Computed values

compound & space group & system & functional & remark & volume [Å³ per atom] & experiment \\
\hline
ordered Pb₃Hg₀.₅Zn₀.₅Se₄ & P2/m & - & GFN1-xTB (tight binding) & - & 25.1 & - \\
AuPtBa₂As₂ & P6̄m2 & (112̄0) plane strained biaxially by +1.5% & PBE & - & 27.8 & - \\
CuAu-ordered In₀.₅Ga₀.₅Sb & - & - & PBE & - & 33.0 & - \\
BaPbHf2O6 & P4/mmm & -1.6% biaxial strain in the (001) plane & r2SCAN+SOC & - & 14.0 & - \\
InMo₃Te₃ & P6₃/m & (0001) plane strained biaxially by +1.5% & LDA & - & 24.4 & - \\
Ni₂Pt₂RuSi₄ & P3m1 & - & RPBE & - & 15.2 & - \\
ordered ZnSnP₁.₅As₀.₅ & C2 & - & PBEsol & - & 22.9 & - \\
ordered WS₁.₂₅Se₀.₇₅ & Pm & (001) plane strained biaxially by +2% & GFN1-xTB (tight binding) & doubtful: it relaxed to a cell whose proportions differ from the given one's by over 8% & 18.3 & - \\
fluorite-type LuH₂ & - & (110) plane strained biaxially by +1.5% & vdW-DF-cx & - & 10.5 & unstrained LuH2 (Fm-3m): volume 10.62 Å³/atom (diffraction) \\
ordered Cd₀.₅Hg₀.₅Se & P3m1 & - & PBE+D3 & - & 29.3 & - \\
Ta₂O₅ & Cmmm & - & PBEsol & - & 13.8 & Ta2O5 (Pmmm): volume 12.73 Å³/atom (diffraction) \\
orthorhombic BaCl₂ & - & (100) plane strained biaxially by +0.75% & PBEsol & - & 28.7 & unstrained BaCl2 (Pnma): volume 29.24 Å³/atom (diffraction) \\
Zr₂N & P4₂/mnm & (001) plane strained biaxially by -3% & PET-OMat-S (machine-learned potential) & - & 15.5 & - \\
InPr₃N & Pm3̄m & - & PBEsol & - & 22.8 & volume 25.14 Å³/atom (diffraction) \\
ordered SnS₀.₂₅Se₀.₇₅ & P4/mmm & - & PBE & - & 27.4 & - \\
ordered GaP₀.₆As₀.₄ & R3m & - & PET-OMat-S (machine-learned potential) & - & 22.0 & - \\